DFT results

PET-OMAD-S (machine-learned potential) run on rhombohedral barium titanate, at a pressure of 7.5 GPa finished: mean phonon thermal conductivity κ_ph at a temperature of 300 K = 6.317 W/m-K, lattice thermal conductivity κ_⊥ (normal to c) at 300 K = 6.068 W/m-K, κ_L along the c axis at 300 K = 6.814 W/m-K, average lattice thermal conductivity of the isotopically pure crystal at 300 K = 6.340 W/m-K; vs measured: BaTiO3 (P4mm) at ambient pressure: thermal conductivity = 0.048 W/(cm K), or 4.8 W/(m K) (polycrystal, 300 K), thermal conductivity = 5 W/(m K) (single crystal, in the basal plane, 300 K, steady state), thermal conductivity = 2.6 W/(m K) (single crystal, along c, 295 K, frequency-domain thermoreflectance)
PET-OMat-S (machine-learned potential) run on Ca2PI [R-3m], at a pressure of 4 GPa finished: mean phonon thermal conductivity κ_ph at a temperature of 300 K = 4.362 W/m-K, lattice thermal conductivity κ_⊥ (normal to c) at 300 K = 4.767 W/m-K, κ_L along the c axis at 300 K = 3.553 W/m-K, average lattice thermal conductivity of the isotopically pure crystal at 300 K = 4.381 W/m-K
PET-OMAD-S (machine-learned potential) run on cubic BaF2 [Fm-3m], at 2.5 GPa finished: mean phonon thermal conductivity κ_ph at a temperature of 300 K = 9.033 W/m-K, average lattice thermal conductivity of the isotopically pure crystal at 300 K = 9.063 W/m-K; vs measured: BaF2 (Fm-3m) at ambient pressure: thermal conductivity = 0.109 W/(cm K) (single crystal, 305 K)
PET-OMAD-S (machine-learned potential) run on AlB2P2As [I-4m2], +1% uniaxial strain along [001] finished: mean phonon thermal conductivity κ_ph at a temperature of 300 K = 105.4 W/m-K, lattice thermal conductivity κ_⊥ (normal to c) at 300 K = 125.6 W/m-K, average lattice thermal conductivity of the isotopically pure crystal at 300 K = 107.5 W/m-K
PET-MAD-S 1.6 (machine-learned potential) run on boron nitride [F-43m] finished: mean phonon thermal conductivity κ_ph at a temperature of 300 K = 839.2 W/m-K, average lattice thermal conductivity of the isotopically pure crystal at 300 K = 1644 W/m-K; vs measured: thermal conductivity = 760 W/(m K) (300 K)
PET-MAD-S 1.6 (machine-learned potential) run on CaZn2As2 [P-3m1] finished: mean phonon thermal conductivity κ_ph at a temperature of 300 K = 4.479 W/m-K, lattice thermal conductivity κ_⊥ (normal to c) at 300 K = 5.046 W/m-K, κ_L along the c axis at 300 K = 3.346 W/m-K, average lattice thermal conductivity of the isotopically pure crystal at 300 K = 4.529 W/m-K
GGA-PBEsol run on oldhamite (calcium sulfide) finished: mean phonon thermal conductivity κ_ph at a temperature of 300 K = 27.40 W/m-K, average lattice thermal conductivity of the isotopically pure crystal at 300 K = 29.46 W/m-K
PET-MAD-S 1.6+D3(BJ) (machine-learned potential) run on Ga2AlSb3 [Imm2] finished: mean phonon thermal conductivity κ_ph at a temperature of 300 K = 39.76 W/m-K, average lattice thermal conductivity of the isotopically pure crystal at 300 K = 40.52 W/m-K
PET-OMat-S+D3(BJ) (machine-learned potential) run on LuBi2O4I [P4/mmm] finished: mean phonon thermal conductivity κ_ph at a temperature of 300 K = 4.988 W/m-K, lattice thermal conductivity κ_⊥ (normal to c) at 300 K = 6.899 W/m-K, κ_L along the c axis at 300 K = 1.165 W/m-K, average lattice thermal conductivity of the isotopically pure crystal at 300 K = 4.989 W/m-K
PET-OMat-S (machine-learned potential) run on cubic calcium fluoride, (001) in-plane biaxial strain of -0.5% finished: mean phonon thermal conductivity κ_ph at a temperature of 300 K = 7.352 W/m-K, lattice thermal conductivity κ_⊥ (normal to c) at 300 K = 7.122 W/m-K, κ_L along the c axis at 300 K = 7.812 W/m-K, average lattice thermal conductivity of the isotopically pure crystal at 300 K = 7.380 W/m-K; vs measured: unstrained CaF2 (Fm-3m): thermal conductivity = 10 W/(m K) (295 K), thermal conductivity = 9.76 W/(m K) (300 K), thermal conductivity = 9.7 W/(m K)
PET-MAD-S 1.6 (machine-learned potential) run on Li8PtO6 [R-3] finished: mean phonon thermal conductivity κ_ph at a temperature of 300 K = 4.471 W/m-K, lattice thermal conductivity κ_⊥ (normal to c) at 300 K = 4.170 W/m-K, κ_L along the c axis at 300 K = 5.072 W/m-K, average lattice thermal conductivity of the isotopically pure crystal at 300 K = 4.489 W/m-K
PET-OMat-S (machine-learned potential) run on 3C-silicon carbide finished: mean phonon thermal conductivity κ_ph at a temperature of 300 K = 426.5 W/m-K, average lattice thermal conductivity of the isotopically pure crystal at 300 K = 495.6 W/m-K; vs measured: thermal conductivity = 4.9 W/(cm K), or 490 W/(m K) (β)
PET-OMAD-S (machine-learned potential) run on α-quartz SiO2 [P3121], -2.4% biaxial strain in the (0001) plane finished: mean phonon thermal conductivity κ_ph at a temperature of 300 K = 8.074 W/m-K, lattice thermal conductivity κ_⊥ (normal to c) at 300 K = 5.646 W/m-K, κ_L along the c axis at 300 K = 12.93 W/m-K, average lattice thermal conductivity of the isotopically pure crystal at 300 K = 8.094 W/m-K; vs measured: SiO2 (P3221): thermal conductivity = 6.2 W/(m K) (in the basal plane, at room temperature, by beam-offset frequency-domain thermoreflectance, on a single crystal); unstrained SiO2 (low quartz, P3121): thermal conductivity = 10.4 W/(m K) (single crystal, along c, 298 K); unstrained SiO2 (quartz, P3121): thermal conductivity = 7.69 W/(m K) (average over directions)
PET-OMAD-S (machine-learned potential) run on cubic boron arsenide, (111) in-plane biaxial strain of +2.4% finished: mean phonon thermal conductivity κ_ph at a temperature of 300 K = 746.3 W/m-K, lattice thermal conductivity κ_⊥ (normal to c) at 300 K = 730.8 W/m-K, κ_L along the c axis at 300 K = 777.5 W/m-K, average lattice thermal conductivity of the isotopically pure crystal at 300 K = 819.3 W/m-K; vs measured: unstrained BAs (F-43m): thermal conductivity = 1320 W/(m K) (295 K), thermal conductivity = 1000 W/(m K); unstrained BAs (zincblende, F-43m): thermal conductivity = 1260 W/(m K) (single crystal, 298 K, isotopically pure 10B, highest of many spots, time-domain thermoreflectance)
PET-OMAD-S (machine-learned potential) run on wurtzite AlN [P63mc], -1.2% biaxial strain in the (0001) plane finished: mean phonon thermal conductivity κ_ph at a temperature of 300 K = 314.4 W/m-K, lattice thermal conductivity κ_⊥ (normal to c) at 300 K = 327.4 W/m-K, κ_L along the c axis at 300 K = 288.5 W/m-K, average lattice thermal conductivity of the isotopically pure crystal at 300 K = 314.9 W/m-K; vs measured: unstrained AlN (P63mc): thermal conductivity = 180 W/(m K) (substrate ceramic), thermal conductivity = 285 W/(m K) (295 K); unstrained AlN (wurtzite, P63mc): thermal conductivity = 260 W/(m K)
GGA-PBEsol run on zincblende cadmium sulfide, at a pressure of 0.5 GPa finished: mean phonon thermal conductivity κ_ph at a temperature of 300 K = 15.33 W/m-K, average lattice thermal conductivity of the isotopically pure crystal at 300 K = 16.17 W/m-K; vs measured: CdS (P63mc) at ambient pressure: thermal conductivity = 0.16 W/(cm K) (283 K)
PET-MAD-S 1.6 (machine-learned potential) run on BeHgS2 [P-4m2] (remark: doubtful) finished: mean phonon thermal conductivity κ_ph at a temperature of 300 K = 4.338 W/m-K, lattice thermal conductivity κ_⊥ (normal to c) at 300 K = 5.594 W/m-K, κ_L along the c axis at 300 K = 1.827 W/m-K, average lattice thermal conductivity of the isotopically pure crystal at 300 K = 4.366 W/m-K
PET-OMAD-S+D3(BJ) (machine-learned potential) run on InGaAl2P4 [I-42m] finished: mean phonon thermal conductivity κ_ph at a temperature of 300 K = 24.93 W/m-K, lattice thermal conductivity κ_⊥ (normal to c) at 300 K = 27.18 W/m-K, κ_L along the c axis at 300 K = 20.43 W/m-K, average lattice thermal conductivity of the isotopically pure crystal at 300 K = 25.09 W/m-K
PET-OMAD-S (machine-learned potential) run on marcasite-type osmium diantimonide finished: mean phonon thermal conductivity κ_ph at a temperature of 300 K = 18.67 W/m-K, average lattice thermal conductivity of the isotopically pure crystal at 300 K = 19.04 W/m-K
PET-MAD-S 1.6 (machine-learned potential) run on spinel MgGa2O4 [Fd-3m] finished: mean phonon thermal conductivity κ_ph at a temperature of 300 K = 20.52 W/m-K, average lattice thermal conductivity of the isotopically pure crystal at 300 K = 20.79 W/m-K; vs measured: thermal conductivity = 16.26 W/(m K) (spinel, single crystal, 298 K)
PET-OMat-S+D3(BJ) (machine-learned potential) run on ScAuGe [F-43m] finished: mean phonon thermal conductivity κ_ph at a temperature of 300 K = 12.98 W/m-K, average lattice thermal conductivity of the isotopically pure crystal at 300 K = 13.07 W/m-K
PET-OMAD-S (machine-learned potential) run on vacancy-ordered double perovskite cesium hexachlorostannate [Fm-3m], at a pressure of 6 GPa finished: mean phonon thermal conductivity κ_ph at a temperature of 300 K = 1.678 W/m-K, average lattice thermal conductivity of the isotopically pure crystal at 300 K = 1.694 W/m-K
PET-MAD-S 1.6+D3(BJ) (machine-learned potential) run on MgZn3O4 [Pm-3m] finished: mean phonon thermal conductivity κ_ph at a temperature of 300 K = 16.39 W/m-K, average lattice thermal conductivity of the isotopically pure crystal at 300 K = 16.66 W/m-K
PET-MAD-S 1.6 (machine-learned potential) run on AlBP2 [R3m] finished: mean phonon thermal conductivity κ_ph at a temperature of 300 K = 79.86 W/m-K, lattice thermal conductivity κ_⊥ (normal to c) at 300 K = 76.68 W/m-K, κ_L along the c axis at 300 K = 86.22 W/m-K, average lattice thermal conductivity of the isotopically pure crystal at 300 K = 81.12 W/m-K
PET-OMat-S (machine-learned potential) run on rocksalt strontium selenide, (001) in-plane biaxial strain of -3% finished: mean phonon thermal conductivity κ_ph at a temperature of 300 K = 15.97 W/m-K, lattice thermal conductivity κ_⊥ (normal to c) at 300 K = 18.67 W/m-K, κ_L along the c axis at 300 K = 10.57 W/m-K, average lattice thermal conductivity of the isotopically pure crystal at 300 K = 16.93 W/m-K
PET-OMAD-S (machine-learned potential) run on antifluorite lithium oxide, (001) in-plane biaxial strain of +2% finished: mean phonon thermal conductivity κ_ph at a temperature of 300 K = 13.88 W/m-K, lattice thermal conductivity κ_⊥ (normal to c) at 300 K = 13.95 W/m-K, κ_L along the c axis at 300 K = 13.74 W/m-K, average lattice thermal conductivity of the isotopically pure crystal at 300 K = 14.17 W/m-K
PET-OMat-S (machine-learned potential) run on BaSb2O6 [P-31m] finished: mean phonon thermal conductivity κ_ph at a temperature of 300 K = 7.105 W/m-K, lattice thermal conductivity κ_⊥ (normal to c) at 300 K = 8.742 W/m-K, κ_L along the c axis at 300 K = 3.831 W/m-K, average lattice thermal conductivity of the isotopically pure crystal at 300 K = 7.154 W/m-K
PET-OMAD-S+D3(BJ) (machine-learned potential) run on antifluorite potassium selenide finished: mean phonon thermal conductivity κ_ph at a temperature of 300 K = 3.489 W/m-K, average lattice thermal conductivity of the isotopically pure crystal at 300 K = 3.527 W/m-K
PET-OMat-S (machine-learned potential) run on cadmium metaarsenate [P-31m] finished: mean phonon thermal conductivity κ_ph at a temperature of 300 K = 8.797 W/m-K, lattice thermal conductivity κ_⊥ (normal to c) at 300 K = 11.03 W/m-K, κ_L along the c axis at 300 K = 4.323 W/m-K, average lattice thermal conductivity of the isotopically pure crystal at 300 K = 8.899 W/m-K
PET-OMat-S (machine-learned potential) run on O3-NaScO2 [R-3m], at a pressure of 4 GPa (remark: doubtful) finished: mean phonon thermal conductivity κ_ph at a temperature of 300 K = 13.22 W/m-K, lattice thermal conductivity κ_⊥ (normal to c) at 300 K = 16.52 W/m-K, κ_L along the c axis at 300 K = 6.637 W/m-K, average lattice thermal conductivity of the isotopically pure crystal at 300 K = 13.23 W/m-K
GGA-PBEsol run on zinc-blende BP [F-43m], at 3 GPa finished: mean phonon thermal conductivity κ_ph at a temperature of 300 K = 558.5 W/m-K, average lattice thermal conductivity of the isotopically pure crystal at 300 K = 630.7 W/m-K; vs measured: BP (F-43m) at ambient pressure: thermal conductivity = 350 W/(m K) (300 K)
GGA-PBEsol run on B4As3N [P-43m] finished: mean phonon thermal conductivity κ_ph at a temperature of 300 K = 107.7 W/m-K, average lattice thermal conductivity of the isotopically pure crystal at 300 K = 109.4 W/m-K